{"compound": "Pd2Ni2SiGe3", "space_group": "Pm", "method": "PET-OMat-S (machine-learned potential)", "bulk modulus [GPa]": 128}
{"compound": "tetragonal Zr2Ir", "space_group": "No. 140", "system": "(001) in-plane biaxial strain of -0.5%", "method": "DFT (r2SCAN)", "density of states within about 0.2 eV of the Fermi level [states/eV per atom]": 0.959, "energy relative to the unstrained cell [meV/atom]": 0.962, "mean in-plane stress, positive in tension [GPa]": -1.564}
{"compound": "tetragonal RuAl2", "space_group": "No. 139", "method": "r2SCAN+rVV10", "elastic constant C44 [GPa]": 186.2, "Poisson's ratio (Hill average)": 0.202, "longitudinal speed of sound in a polycrystal [km/s]": 7.710, "transverse speed of sound in a polycrystal [km/s]": 4.712, "elastic Debye temperature [K]": 648.0, "measured": "RuAl2 (orthorhombic TiSi2 type, Fddd): Debye temperature = 520 K (ceramic, from elastic constants, ultrasonic pulse echo)"}
{"compound": "monoclinic ordered Ga0.25Al0.75", "space_group": "No. 12", "method": "DFT-PBE", "density of states within about 0.2 eV of the Fermi level [states/eV per atom]": 0.409}
{"compound": "cubic RbPbF3", "space_group": "No. 221", "system": "at 2 gigapascals", "method": "DFT-PBE", "volume [Å³ per atom]": 22.3}
{"compound": "rhombohedral ordered ZnS0.5Te0.5", "space_group": "No. 160", "method": "DFT-PBEsol", "theoretical band gap [eV]": 0.20, "measured": "ZnS0.5Te0.5 (alloy): band gap = 2.36 eV"}
{"compound": "tetragonal NbZrCN", "space_group": "No. 123", "system": "at 12 gigapascals", "method": "DFT (r2SCAN)", "theoretical band gap [eV]": 0.00}
{"compound": "tetragonal Sr2RuTaO6", "space_group": "No. 123", "system": "(001) in-plane biaxial strain of +0.8%", "method": "DFT (r2SCAN)", "lattice constant a [Å]": 4.036, "lattice constant c [Å]": 7.954, "density [g/cm³]": 7.091, "mean distance to the nearest neighbour [Å]": 2.126, "shortest distance from Sr to its first shell of neighbours [Å]": 2.680, "longest distance from Sr to its first shell of neighbours [Å]": 2.995}
{"compound": "MnS2", "space_group": "Pa-3", "system": "-0.75% uniaxial strain along [111]", "method": "DFT-PBEsol", "volume [Å³ per atom]": 13.4}
{"compound": "CoNi5O6", "space_group": "P-3m1", "system": "-1.2% biaxial strain in the (0001) plane", "method": "DFT-PBEsol", "lattice constant a [Å]": 2.868, "lattice constant c [Å]": 14.69, "density [g/cm³]": 7.114, "mean distance to the nearest neighbour [Å]": 2.056, "shortest distance from Co to its first shell of neighbours [Å]": 2.090, "longest distance from Co to its first shell of neighbours [Å]": 2.090}
{"compound": "Al4As3PO16", "space_group": "I-4", "system": "+3% uniaxial strain along [001]", "method": "DFT-PBE", "mean electron effective mass [electron masses]": 0.66}
{"compound": "BaSrRu2O6", "space_group": "P4/mmm", "system": "-4.5% biaxial strain in the (001) plane, other dimensions held", "method": "WC", "density of states within about 0.2 eV of the Fermi level [states/eV per atom]": 0.657}
{"compound": "Nb2InC MAX phase", "system": "+1.5% (11-20) biaxial strain, out-of-plane dimension fixed", "method": "DFT-PBEsol", "density of states within about 0.2 eV of the Fermi level [states/eV per atom]": 0.457, "energy relative to the unstrained cell [meV/atom]": 8.138, "mean in-plane stress, positive in tension [GPa]": 5.844}
{"compound": "Nb4MoN5", "space_group": "R-3m", "system": "at 10 GPa", "method": "DFT (r2SCAN)", "remark": "doubtful", "density of states within about 0.2 eV of the Fermi level [states/eV per atom]": 0.471}
{"compound": "trigonal NiAl2", "space_group": "No. 164", "system": "uniaxial [0001] strain of -0.8%", "method": "EAM (force field)", "remark": "without LO-TO splitting", "highest zone-center phonon frequency [cm⁻¹]": 334}
{"compound": "hexagonal Sn2CS", "space_group": "No. 194", "method": "optB86b-vdW", "density of states within about 0.2 eV of the Fermi level [states/eV per atom]": 0.316}
{"compound": "monoclinic RuCo2NiSi8", "space_group": "No. 8", "method": "DFT (r2SCAN)", "volume [Å³ per atom]": 13.2}
{"compound": "Pb4MgSnTe6", "space_group": "P-3m1", "system": "on the lattice of Pb4CdSnTe6", "method": "MACE-MPA-0 (machine-learned potential)", "bulk modulus [GPa]": 38}
{"compound": "SnSi5C6", "space_group": "Cm", "system": "-3.6% biaxial strain in the (001) plane", "method": "DFT-PBEsol", "volume [Å³ per atom]": 10.6}
{"compound": "trigonal B2NP", "space_group": "No. 164", "method": "rVV10", "lattice constant a [Å]": 2.637, "lattice constant c [Å]": 14.57, "density [g/cm³]": 2.520, "mean distance to the nearest neighbour [Å]": 1.665}
{"compound": "Cu3Co2Ni3", "space_group": "P-4m2", "method": "EAM (force field)", "lowest optical phonon at the zone centre (negative if imaginary) [cm⁻¹]": 142.4}
{"compound": "trigonal In2GaSbN4", "space_group": "No. 156", "method": "MACE-MPA-0 (machine-learned potential)", "volume [Å³ per atom]": 15.9}
{"compound": "tetragonal Pb2ZrSnO6", "space_group": "No. 123", "method": "MACE-MPA-0 (machine-learned potential)", "remark": "without LO-TO splitting", "highest zone-center phonon frequency [cm⁻¹]": 710}
{"compound": "monoclinic ordered Si1.5Ge1.5N4", "space_group": "No. 6", "system": "(001) in-plane biaxial strain of -2.4%", "method": "PBE0@PBE", "theoretical smallest direct gap [eV]": 5.532}
{"compound": "2H-WSe2", "space_group": "No. 194", "system": "uniaxial [0001] strain of -4.5%", "method": "GW (G₀W₀@PBE)", "theoretical band gap [eV]": 0.96, "measured": "unstrained WSe2 (P63/mmc): band gap = 1.2 eV (indirect)"}
{"compound": "orthorhombic FePtNi6", "space_group": "No. 25", "method": "DFT (LDA)", "net magnetic moment [μB per atom]": 0.82}
{"compound": "CuPt-ordered InGaSb2", "space_group": "R3m", "method": "PET-MAD-S 1.6 (machine-learned potential)", "volume [Å³ per atom]": 32.0}
{"compound": "WMoN2", "space_group": "P63/mmc", "system": "+1.5% uniaxial strain along [0001], other dimensions held", "method": "WC", "density of states within about 0.2 eV of the Fermi level [states/eV per atom]": 0.377}
{"compound": "hexagonal Hf3Al3C5", "space_group": "No. 194", "system": "(0001) in-plane biaxial strain of +1%", "method": "MS2", "density of states within about 0.4 eV of the Fermi level [states/eV per atom]": 0.082}
{"compound": "beta-PtAl", "system": "(001) in-plane biaxial strain of -0.75%", "method": "PET-OMAD-S (machine-learned potential)", "lowest optical phonon at the zone centre (negative if imaginary) [cm⁻¹]": 223.1}
{"compound": "orthorhombic InBi", "space_group": "No. 59", "method": "r2SCAN+D4", "remark": "doubtful", "mean Fermi velocity [10⁵ m/s]": 11.20}
{"compound": "tetragonal FeNi3CuAl3", "space_group": "No. 99", "method": "DFT-PBE", "volume [Å³ per atom]": 11.8}